compound & symmetry & system & functional & result & observed \\
\hline
C₁₂H₈AgN₅O₃ & C2, #5 & at 6 GPa & rVV10 & mean atomic volume 8.9 A^3/atom & C12H8AgN5O3 (C2) at ambient pressure: volume = 11.46 Å³/atom (293 K, diffraction) \\
Cd₃Hg₂ZnS₆ & P3m1, #156 & - & Stillinger-Weber (force field) & C44 30.07 GPa; ν_H 0.290; isotropic aggregate V_P 4.491 km/s; transverse elastic wave velocity in the polycrystal 2.444 km/s; θ_D from the mean sound velocity 281.4 K & - \\